Computed values

r2SCAN meta-GGA gives the neutral point defect Va_{Cu} in CuTiSb (I4/mmm) (30 atoms per supercell) a density of states within about 0.4 eV of the Fermi level of 0.590 states/eV per atom.
r²SCAN+rVV10 gives Ge4TeSe3 (Pm-3m) a density of 5.928 g/cm³, a mean distance to the nearest neighbour of 2.841 Å, a lattice constant a of 5.682 Å, a mean distance from Te to its 6 nearest neighbours of 2.841 Å and a mean distance from Se to its 6 nearest neighbours of 2.841 Å.
DD-r²SCANH gives the point defect Te_{Se} in calcium selenate (Cmce) (1 of 4 replaced) a calculated widest gap near the Fermi level of 7.327 eV and a calculated gap between filled and empty levels of 7.327 eV.
HISS gives the point defect Hf_{Sc} in SnSc₂As (R3̄m) (1 of 14 replaced) a density of states within about 0.4 eV of the Fermi level of 0.282 states/eV per atom.
N12-SX gives Al₂In₃PAs₄(100) surface (Imm2) (6.2 Å thick) an electron affinity of 4.5 eV.
DFT (PBEsol) gives Sn substituting for Mg in MgYAl4 (P-3m1) (1 in 6) a density of states within about 0.4 eV of the Fermi level of 0.460 states/eV per atom.
Experimentally, bulk CaMoO4 (tetragonal scheelite, I41/a) has a band gap of 3.79 eV (powder, UV-vis diffuse reflectance). DFT (PBEsol) predicts that scheelite-type calcium molybdate(001) surface (I4₁/a) (5.7 Å thick) has a calculated band gap of 3.6 eV.
SOGGA gives a neutral Ga interstitial in CaTi2Ga4 (I4/mmm) (28-atom cell) a density of states within about 0.4 eV of the Fermi level of 0.699 states/eV per atom.
HSE06 hybrid DFT predicts that the point defect Ni_{Au} (site 1 of 3) in Cu₃Au₅ (Cmmm) (1 of 20 replaced) has a substitution energy of 0.4 eV.
r²SCAN+rVV10 gives Ni₄ZrHf₂As₄ (I4̄2m) a formation energy of -0.8 eV per atom.
r²SCAN+D3(BJ) gives Bi2CN17 (P1) (middle pair) a lattice constant a of 7.518 Å, a lattice constant b of 8.819 Å, a lattice constant c of 10.01 Å and a shortest distance between the two C atoms of 2.468 Å.
r2SCAN meta-GGA gives GaAl4BP6 (P1) a lattice constant a of 3.737 Å, a lattice constant b of 6.187 Å and a lattice constant c of 9.977 Å.
vdW-DF-cx predicts that FeTa2S6 (Cm) has a formation energy of -1.1 eV per atom.
MACE-MPA-0 (machine-learned potential) gives CuPt₄(101) surface (I4/m) (9.8 Å thick) a surface energy of 2.0 J/m².
r2SCAN meta-GGA gives Ge₄P₇N (R3) (remark: doubtful: the cell and its end members may not have kept one structure) an energy of mixing from GeN2 and GeP2 in the Pa-3 structure of 83.87 meV/atom.
GFN1-xTB (tight binding) predicts that WNb₂Se₄S₂ (Cm) (remark: doubtful: it includes the strain energy of another functional's geometry) has an energy of mixing from Nb2WSe6 and Nb2WS6 in the C2/m structure of -37.05 meV/atom.
DD-PBE0 predicts that a neutral O vacancy (site 2 of 2) in MgGa2HfO6 (R3) (40-atom cell) has a calculated widest gap near the Fermi level of 4.626 eV and a calculated gap between filled and empty levels of 4.626 eV.
DFT (PBEsol) predicts that the point defect Mn_{Ru} (site 2 of 2) in six-layer hexagonal barium ruthenate (1 of 6 replaced) (remark: doubtful: the run may have ended in a false, metastable or unconverged electronic or spin state) has a spin polarisation near the Fermi level of -6.20 % and a net spin moment of the cell of 0.843 μB.
rVV10 predicts that the neutral point defect Va_{Mg} (8-fold site) in Pd₄Mg₃Sb (R3̄m) (32 atoms per supercell) has a density of states within about 0.4 eV of the Fermi level of 0.357 states/eV per atom.
r2SCAN meta-GGA gives In₂Ag₄Cu₂Au (Cm) a density of 10.71 g/cm³, a mean distance to the nearest neighbour of 2.830 Å, a lattice constant a of 9.206 Å, a lattice constant b of 4.037 Å, a lattice constant c of 8.732 Å and a β of the conventional cell of 109.8 °.
Stillinger-Weber (force field) gives Zn₅S₂SeTe₂ (R3m) (remark: without LO-TO splitting) a highest zone-center phonon of 440 cm⁻¹.
GAM gives the point defect Sn_{Ta} in orthorhombic lanthanum tantalate (1 of 4 replaced) a net spin moment of the cell of 1 μB and a largest spin moment on one atom of 0.511 μB.
r2SCAN meta-GGA predicts that AuZr₈(001) surface (I4/mmm) (4.2 Å thick) (remark: doubtful) has a density of states within about 0.2 eV of the Fermi level of 0.805 states/eV per atom.
MACE-MPA-0 (machine-learned potential) predicts that the point defect Ca_{La} in Pt₃RhLa₂Si₄ (C222) (1 of 6 replaced) has a substitution energy of 0.8 eV.
PET-OMat-S+D3(BJ) (machine-learned potential) gives a sheet of SnZrS₂Se₂ (Pmn2₁) (number of layers: 3) a cleavage energy of 0.4 J/m².
r²SCAN+D3(BJ) gives the point defect In_{S} in β-gallium(II) sulfide (1 of 16 replaced) (remark: doubtful) a net spin moment of the cell of 0.125 μB and a largest spin moment on one atom of 0.011 μB.
HSE12 gives the neutral point defect Va_{Ni} in Ni₄Pt (I4/m) (30 atoms per supercell) (remark: doubtful: the cells may be in different spin or electronic states, so their differences needn't come from the stated change) a density of states within about 0.4 eV of the Fermi level of 0.245 states/eV per atom, a spin polarisation near the Fermi level of -24.46 %, a net spin moment of the cell of 23.23 μB and a largest spin moment on one atom of 1.268 μB.
HISS gives a sheet of SrThBr6 (Pmma) (2 layers) an electron affinity of 3.6 eV.
In experiments on Mo2Se3Te (alloy, P63/mmc), the optical gap is 1.42 eV (1 layer, photoluminescence peak). r²SCAN+D3(BJ) gives a sheet of Mo₂Se₃Te (Pm) (number of layers: 3) a calculated band gap of 0.0 eV.
r2SCAN meta-GGA gives a neutral O interstitial in Ti3Si (Pm-3n) (32-atom cell) a largest shift of a host atom of 0.141 Å.
WC gives a neutral S-on-Se antisite in a sheet of Pt2S3Se (36-atom cell) (remark: doubtful) an electron affinity of 4.5 eV.
MS1 predicts that the point defect Si_{As} in HfCu₂As₂ (P3̄m1) (1 of 18 replaced) (remark: doubtful: it includes the strain energy of another functional's geometry) has a substitution energy of 0.6 eV.